crystal & symmetry & case & theory & remark & result & measured \\
\hline
Co2Ag3Cu11 & P3m1 & - & DFT-LDA & - & DOS near EF (about ±0.4 eV) 0.510 states/eV per atom; spin polarization around the Fermi energy -36.97 %; highest spin moment of any atom 1.518 μ_B & - \\
GeBiSbS4 & - & freestanding sheet, +1.6% biaxial strain in its plane & DFT-LDA & doubtful & E_vac − EF 6.22 eV & - \\
GaAl2PAs2 & I-4m2 & - & GFN1-xTB (tight binding) & - & polycrystalline shear modulus in the Voigt-Reuss-Hill approximation 32.52 GPa; VRH-averaged elastic modulus E 83.57 GPa; second-order elastic constant C11 116.0 GPa; second-order elastic constant C12 29.67 GPa; second-order elastic constant C13 50.14 GPa; second-order elastic constant C33 91.24 GPa & - \\
PtFeCo & I4mm & - & DFT (PBE) & - & net magnetization 1.63 Bohr magnetons per atom & - \\
NbWMo2S8 & P3m1 & - & GFN1-xTB (tight binding) & - & incompressibility 56 GPa & - \\
NiAgCu2In2 & P-6m2 & at 1.5 GPa & rVV10 & - & DOS near EF (about ±0.2 eV) 0.321 states/eV per atom & - \\
MnFe3Co4 & Cm & +1.6% biaxial strain in the (001) plane & DFT (PBEsol) & - & lattice parameter a 4.925 angstrom; lattice constant b 8.020 angstrom; c-axis lattice parameter 4.817 angstrom; theoretical density 8.527 g/cm3; avg. NN distance rNN 2.401 angstrom; shortest bond length from Fe to its first coordination sphere 2.405 angstrom & - \\
Cs6FeGe2O8 & P-1 & - & PBE+U & - & lattice parameter a 7.102 angstrom; lattice constant b 7.443 angstrom; c-axis lattice parameter 8.368 angstrom & - \\
rutile germanium oxide & P42/mnm & started as rutile & DFT (PBE) & doubtful & calculated lowest direct band-gap energy E_dir 1.360 eV & band gap 4.68 eV (rutile, 10 K, optical absorption) \\
antifluorite disodium oxide & - & - & DFT (PBE) & - & calculated band gap 1.88 eV & - \\
TaWCo4 & F-43m & spins ferromagnetic & PW91 & doubtful: it includes the strain energy of another functional's geometry & ΔEf -0.08 eV per atom & - \\
KNbS3 & R3m & - & PBE0 & - & calculated band gap 1.84 eV & - \\
InAl2As3 & C222 & -1.6% uniaxial strain along [010] & DFT (PBEsol) & - & longest Al–X distance (X = first-shell neighbor) 2.480 angstrom; mean transverse strain ε_trans 0.563 % & - \\
LiCuI2 & P4/mmm & - & SevenNet-l3i5 (machine-learned potential) & - & second-order elastic constant C44 16.72 GPa & - \\
Ca5ZnO6 & P-3m1 & - & DFT-LDA & without LO-TO splitting & highest phonon wavenumber at q = 0 (without LO–TO splitting) 571 1/cm & - \\
Na3Li3Cl4I2 & P2/m & +1.5% biaxial strain in the (100) plane & DFT (PBEsol) & - & directionally averaged hole effective mass (harmonic mean) 0.610 m₀; E_strained − E_unstrained 1.058 meV per atom; average in-plane stress (tensile positive) 0.670 GPa & - \\
ordered Ge0.5Si0.5O2 & P-421m & - & DFT (PBE) & - & volume per atom 8.9 Å³ per atom & - \\
CaHfO2S & P4/mmm & at 3 GPa & GW (G0W0@PBEsol) & - & calculated lowest direct band-gap energy E_dir 4.282 eV & - \\
Sc2O2Se & I4/mmm & - & MACE-MPA-0 (machine-learned potential) & - & wavenumber of the lowest-lying optical phonon at the Brillouin zone centre (negative if imaginary) 21.40 1/cm & - \\
CoPd3Cu2Sn6 & P-3m1 & -3% uniaxial strain along [0001] & DFT (PBEsol) & - & E_strained − E_unstrained 7.247 meV per atom; longitudinal stress in uniaxial tension (+) or compression (−) -4.593 GPa & - \\
ordered Sn0.25Ge0.25Si0.5O2 & Cmm2 & - & DFT (r2SCAN) & - & directionally averaged hole effective mass (harmonic mean) 1.394 m₀ & - \\
EuGe2-type calcium disilicide & - & -2.25% biaxial strain in the (11-20) plane, other dimensions held & DFT (PBEsol) & - & wavenumber of the lowest-lying optical phonon at the Brillouin zone centre (negative if imaginary) 199.2 1/cm & - \\
ordered AlP0.5As0.5 & R3m & - & MACE-MPA-0 (machine-learned potential) & without LO-TO splitting & highest phonon wavenumber at q = 0 (without LO–TO splitting) 396 1/cm & - \\
L12 Ni3Ge & Pm-3m & - & DFT (PBEsol) & - & lattice parameter a 3.526 angstrom; theoretical density 9.423 g/cm3; avg. NN distance rNN 2.493 angstrom & a = 3.567 Å (Cu3Au type) \\
ZnPbO2 & P4mm & - & rev-vdW-DF2 & - & volume per atom 17.0 Å³ per atom & - \\
Zr2Nb3C2N3 & R3m & - & PET-OMat-S (machine-learned potential) & - & second-order elastic constant C44 165.9 GPa; ν_VRH 0.268; aggregate compressional wave velocity VP 7.664 km s⁻¹; vt (polycrystal) 4.315 km s⁻¹; elastic Debye temperature θD 629.7 K & - \\
ordered MnPS1.5Se1.5 & R3 & +1% biaxial strain in the (0001) plane, other dimensions held & vdW-DF-cx & - & calculated lowest direct band-gap energy E_dir 1.305 eV & - \\
Ta4Ti3C7 & Cm & -3% biaxial strain in the (001) plane & DFT (PBE) & - & DOS near EF (about ±0.4 eV) 0.285 states/eV per atom & - \\
InScSTe2 & - & sheet & hybrid DFT (HSE06) & - & calculated lowest direct band-gap energy E_dir 1.804 eV & - \\
NiRu & P4/mmm & on the lattice of NiCu & PET-OMat-S (machine-learned potential) & without LO-TO splitting & highest phonon wavenumber at q = 0 (without LO–TO splitting) 301 1/cm & - \\
TaVN2 & P-6m2 & +2% biaxial strain in the (0001) plane & DFT-LDA & - & DOS near EF (about ±0.2 eV) 0.149 states/eV per atom & - \\
ordered AlAs0.875Sb0.125 & Pmm2 & - & GFN1-xTB (tight binding) & - & wavenumber of the lowest-lying optical phonon at the Brillouin zone centre (negative if imaginary) -29.05 1/cm & - \\